Y₆Co₃Ni [Pmn2₁] was studied in DFT-r2SCAN, where its volume equals 23.1 Å³/atom.
Within DFT-r2SCAN, Rh₅AuC₄ [P-1] is found to have a volume of 12.7 Å³/atom.
Within r2SCAN+U+rVV10, Cu₂PdO₃ [Cccm] is found to have a volume of 11.2 Å³/atom.
Ag₂Cu₃O₄ [C2/m] was studied in r2SCAN+U, where its volume equals 11.6 Å³/atom.
Within DFT-r2SCAN, Mg₃FeInN₄ [P1] is found to have a volume of 12.8 Å³/atom.
Ti₃MoN₅ [P2/m] was studied in DFT-r2SCAN, where its volume equals 9.9 Å³/atom.
Cu₃O₄ [I4₁/a] was studied in DFT-r2SCAN, where its volume equals 9.7 Å³/atom.
Within r2SCAN+rVV10, CrRuTe₃ [C2/m] is found to have a volume of 23.1 Å³/atom.
AuInMoS₄ [P2₁/c] was studied in r2SCAN+rVV10, where its volume equals 22.3 Å³/atom.
Within r2SCAN+U, vanadium(III) oxyfluoride [P2/m] is found to have a volume of 10.8 Å³/atom.
Within r2SCAN+rVV10, Ru2Ag3As5 [Cm] is found to have a volume of 17.3 Å³/atom.
Within DFT-r2SCAN, alpha-Ti [P63/mmc] is found to have a volume of 17.3 Å³/atom. When it is measured, the volume is 17.64 Å³/atom (diffraction).
Within DFT-r2SCAN, InZr₂SiN₅ [P4/nmm] is found to have a volume of 12.6 Å³/atom.
CaNiSnN2 [P21/m] was studied in DFT-r2SCAN, where its volume equals 12.7 Å³/atom.
Within DFT-r2SCAN, LuFe₄Si₂ [Cmmm] is found to have a volume of 14.2 Å³/atom.
Within r2SCAN+rVV10, Ag₂Zn₃SiAs₄ [P-1] is found to have a volume of 20.3 Å³/atom.
Within DFT-r2SCAN, NaCu(SO₄)F [C2/c] is found to have a volume of 11.6 Å³/atom.
Within r2SCAN+rVV10, YMg₃AsP₂ [R-3m] is found to have a volume of 22.6 Å³/atom.
CrNb₂Se₄ [C2/m] was studied in r2SCAN+rVV10, where its volume equals 19.6 Å³/atom. Measurements on it find a volume of 19.17 Å³/atom (diffraction).
Within DFT-r2SCAN, HfCrSn2 [Cmmm] is found to have a volume of 20.5 Å³/atom.
AuInTe₂ [I-42m] was studied in DFT-r2SCAN, where its volume equals 34.9 Å³/atom.
Within DFT-r2SCAN, Cs₁₅V(PO₄)₄Se₄ [I-4] is found to have a volume of 26.4 Å³/atom.
YMnTe3 [Cmcm] was studied in r2SCAN+rVV10, where its volume equals 27.4 Å³/atom.
ZrTiGe₂N₅ [P2₁/m] was studied in DFT-r2SCAN, where its volume equals 11.9 Å³/atom.